Calculated properties

When A15 triniobium aluminide is calculated with r²SCAN, the density of states within about 0.4 eV of the Fermi energy is 1.203 states/eV per atom.
When the (010) surface of MgScGe2 in Amm2 (8.1 Å film) is calculated with WC, the calculated E_gap is 0.00 eV.
We ran PBE+D3(BJ) on an ultrathin sheet of ordered Bi₂S₁.₅Te₁.₅ in Cm, no. 8 (layer count 2) (remark: doubtful) and found that its ionization potential is 4.66 eV.
As measured, Ga3AlN4 (alloy, P63mc) has a band gap of 3.95 eV (film, 106 nm, 300 K, spectroscopic ellipsometry). We ran HSE06@PBE on the (010) surface of Ga3AlN4 in Cm (6.4 Å film) and found that its calculated E_gap is 3.19 eV.
When AlCu in P2₁/m, no. 11 is calculated with GGA-PBEsol, the density of states within about 0.2 eV of the Fermi energy is 0.207 states/eV per atom.
We ran GGA-PBE on ScCd3 in P63/mmc and found that its ΔEf is -0.23 eV atom⁻¹.
When nickel substituting for zinc (site 1 of 2) in MgZn₂O₃ in P6₃mc, no. 186 (1 of 12 replaced) is calculated with GGA-PBEsol, the substitution energy E_sub is 2.55 eV.
We ran GGA-PBEsol on barium substituting for strontium in cubic Laves phase SrPd₂ (doped with 25% barium) and found that its density of states within about 0.4 eV of the Fermi energy is 0.441 states/eV per atom.
We ran DFT-LDA on Bi₅Sb₃Te₃Se₃ in Cm, no. 8 and found that its calculated E_gap is 0.00 eV.
In the lab, SiHfO4 (I41/amd) shows a formation enthalpy of -2050 kJ/mol (powder, 298 K, drop solution calorimetry). When SiHfO₄ in P4/nbm, no. 125 is calculated with SevenNet-l3i5 (machine-learned potential), the ΔEf is -3.05 eV atom⁻¹.
We ran GGA-PBEsol on the (110) surface of ScTaO4 in I41md (4.8 Å film) and found that its surface energy per unit area is 1.05 J/m2.
Experiment gives Hf0.5Zr0.5O2 (alloy) a static permittivity of 61 (10 nm film, 1 kHz, zero bias, oxygen-deficient (0.1 s ozone dose), mixed orthorhombic/tetragonal, small-signal capacitance). We ran GGA-PBEsol on ordered Hf₀.₅Zr₀.₅O₂ in I4₁/a, no. 88 and found that its static εr is 55.3.
When the (001) face of hexagonal lanthanum oxide (t_film = 6.0 Å) is calculated with GGA-PBE (remark: doubtful: it includes the strain energy of another functional's geometry), the surface energy per unit area is 0.59 J/m2.
When an ultrathin sheet of B₂CSe in R3m, no. 160 (layer count 4) is calculated with r2SCAN+rVV10 (remark: doubtful), the ionization potential is 3.54 eV.
When ordered In₀.₇₅Ga₀.₂₅Sb in P4̄3m, no. 215 is calculated with SevenNet-l3i5 (machine-learned potential), the ΔEf is -0.12 eV atom⁻¹.
We ran GGA-PBEsol on Ba₃SrAl₂Nb₂O₁₂ in I4mm, no. 107 and found that its ΔEf is -3.01 eV atom⁻¹.
We ran PET-OMat-S (machine-learned potential) on Cd4SeS2Te in Pmm2 and found that its incompressibility is 45 GPa.
We ran GGA-PBEsol on Li₂BaMgP₂O₈ in P3̄, no. 147 and found that its ΔEf is -2.73 eV atom⁻¹.
We ran DFT-LDA on a film, in (001) orientation, of CaGe (approximately 8 Å thick, with Sc on the outermost Ca sites) and found that its average nearest-neighbor distance is 2.704 Å, its thickness excluding van der Waals radii is 6.162 Å and its substituent–host nearest-neighbor distance in the film is 2.834 Å.
We ran GGA-PBEsol on a neutral lithium vacancy (13-fold site) in Li₂Si in R3̄m, no. 166 (supercell size: 24 atoms) and found that its mean outward NN displacement Δr around the defect is -0.042 Å and its maximum host-atom displacement Δr_max is 0.194 Å.
We ran r²SCAN on an ultrathin sheet of boron antimonide and found that its ionization potential is 4.65 eV.
We ran GGA-PBEsol on the (100) face of BaRhAgAs₂ in I4̄m2, no. 119 (t_film = 6.7 Å) (remark: doubtful: it includes the strain energy of another functional's geometry) and found that its surface energy per unit area is 0.69 J/m2.
When the (0001) face of rhombohedral indium oxide (t_film = 12.3 Å) is calculated with CHGNet 0.3.0 (machine-learned potential), the surface energy per unit area is 0.75 J/m2.
When Ga substituting for Sn in SnSiO4 in C2221 (1 in 4) is calculated with SCAN, the total magnetic moment per cell is 1 Bohr magnetons and the largest on-site spin moment is 0.146 Bohr magnetons.
Experimentally, TiS (P-6m2) has a = 3.287, c = 3.21 Å (powder). Experimentally, TiS (rhombohedral, high temperature form) has a density of 4.5 g/cm³. When TiS in P-6m2 is calculated with GGA-PBE, the unit cell dimension a is 3.267 Å, the cell parameter along the c axis is 3.220 Å, the ρ_calc is 4.460 g/cm^3, the average nearest-neighbor distance is 2.480 Å and the minimum interatomic distance is 2.480 Å.
When the (112̄0) face of GaBAsSb in R3m, no. 160 (t_film = 3.8 Å) is calculated with PET-OMAD-S (machine-learned potential), the surface energy per unit area is 0.65 J/m2.
We ran DFT-LDA on neutral antisite carbon on the nitrogen sublattice in HfZrCN in R3m, no. 160 (supercell size: 28 atoms) and found that its mean outward NN displacement Δr around the defect is -0.005 Å and its maximum host-atom displacement Δr_max is 0.011 Å.
We ran DFT-LDA on the (001) surface of TiAl2 in I41/amd (6.0 Å film) and found that its workfunction is 4.52 eV.
When the (11-20) surface of Zn2STe in P3m1 (8.1 Å film) is calculated with HSE, the ionization potential is 5.99 eV.
We ran r2SCAN+rVV10 on Al₃GaP₂As₂ in R3m, no. 160 and found that its maximum phonon frequency at Γ (simulation cell) is 458.5 cm⁻¹.
When gold substituting for osmium in CsCl-type TiOs (1 of 16 replaced) is calculated with GGA-PBEsol, the substitution energy E_sub is 1.50 eV.
We ran GGA-PBE on lead substituting for aluminum in CoCuAl in F4̄3m, no. 216 (1 of 8 replaced) and found that its unit cell dimension a is 5.609 Å, its average distance from the dopant site to its 4 nearest neighbors is 2.535 Å and its per-atom volume change ΔV/V0 is 3.331 %.